Computed values

| compound | symmetry | system | method | remark | result | lab value |
|---|---|---|---|---|---|---|
| Nb3Cr2N5 | C2/m | +3.6% biaxial strain in the (100) plane | GGA-PBEsol | - | total magnetic moment per atom 0.53 μB per atom | - |
| Co2Si-type dinickel germanide | - | biaxially strained by -0.75% in the (001) plane | GGA-PBE | - | maximum distance from Ni to its first-shell neighbors 2.785 Å; ε⊥ (normal to the (001) plane) 0.776 % | - |
| PbGeC2 | P-4m2 | ε_[110] = -1%, uniaxial | r²SCAN | - | average volume per atom 14.8 A^3/atom | - |
| MnPt2CoB2 | Cm | lattice parameters set to MnFe2CoB2 values | GGA-PBEsol | - | total magnetic moment per atom 0.29 μB per atom | - |
| Hf5S2Se8 | P-3m1 | - | HSE03 | - | computed minimum vertical band gap 1.786 eV | - |
| MoSSe | P-3m1 | - | PBE+D3(BJ) | - | computed band gap 0.65 eV | MoSSe (P3m1): band gap 1.96 eV (film, 1 layer, 13 K, scanning tunnelling spectroscopy) |
| BiFeS3 | R3m | - | GGA-PBEsol | - | heat of formation -0.18 eV per atom | - |
| wurtzite aluminium arsenide | P63mc | ε_[1-100] = +0.75%, uniaxial | CHGNet 0.3.0 (machine-learned potential) | - | average volume per atom 23.6 A^3/atom | unstrained AlAs (F-43m): volume 22.67 Å³/atom (diffraction) |
| MgY2O4 | I4/mmm | - | r²SCAN | - | conduction-band effective mass 0.52 mₑ | - |
| Co3NiC2 | Pm | (001) in-plane biaxial strain of +2.4%, no out-of-plane cell relaxation | SCAN | - | N(E) within ~0.2 eV of EF 0.607 states/eV per atom | - |
| InSbS3 | R3m | - | LDA | without LO-TO splitting | top zone-centre optical mode 292 cm-1 | - |
| Mg2CdZnO4 | P3m1 | P3m1 ordering, 20% unlike pairs | GGA-PBEsol | - | average volume per atom 12.9 A^3/atom | - |